Simulation summary

Al3B5As8 [Cm, #8] by LDA -> first-shell ⟨d⟩ at the As site 2.080 angstrom
scandium(III) oxide [R3m, #160], +1% uniaxial strain along [1-100], other dimensions held by rigid-ion Morse (force field) -> strain energy 1.150 meV per atom, uniaxial stress (+ tensile, − compressive) 2.838 GPa
Co3Pt2Cu3Al8 [Pmm2, #25], +2.4% biaxial strain in the (001) plane by GGA-PBEsol -> V/N 12.8 Å³ per atom
NdRh2As2 [P4/nmm, #129] by WC (remark: doubtful) -> mean density of states in a window of roughly ±0.2 eV centred on EF 1.932 states/eV per atom, electron spin polarization in an energy window around EF 68.54 %
ZrCuSiAs [P4/nmm, #129], -2% biaxial strain in the (001) plane by PET-OMAD-S (machine-learned potential) -> V/N 15.4 Å³ per atom
SrBiFeMnO6 [R3] by PET-OMat-S (machine-learned potential) -> V/N 12.1 Å³ per atom
HfSiC2 [P3m1, #156] by LDA -> hole effective mass mh* harmonically averaged over directions 0.759 m0
tetragonal barium dioxide by GGA-PBE (remark: without LO-TO splitting) -> highest-frequency Γ mode without LO–TO splitting 875 cm⁻¹ [observed: highest zone-centre phonon = 843 cm⁻¹ (powder, Raman)]
RhCo2 [P-6m2, #187], -2% uniaxial strain along [0001] by GGA-PBE -> a 2.626 angstrom, length of lattice vector c 24.32 angstrom, crystal density 10.09 g cm⁻³, mean nearest-neighbor separation 2.490 angstrom, smallest first-neighbour distance of rhodium 2.573 angstrom, distance from Rh to its farthest first-shell neighbor 2.626 angstrom
silicon dioxide [Fd-3m, #227], at 1.5 GPa by revPBE -> theoretical minimum vertical band gap 6.527 eV [observed: SiO2 (P42/mnm) at ambient pressure: optical gap = 8.75 eV (single crystal, 290 K, optical absorption threshold)]
NaLiTaNbSe6 [R3] by GGA-PBE -> V/N 23.8 Å³ per atom
In3GaP4 [Amm2], +1.5% biaxial strain in the (001) plane, other dimensions held by GGA-PBEsol -> mean nearest-neighbor separation 2.477 angstrom, smallest first-neighbour distance of gallium 2.414 angstrom, distance from Ga to its farthest first-shell neighbor 2.463 angstrom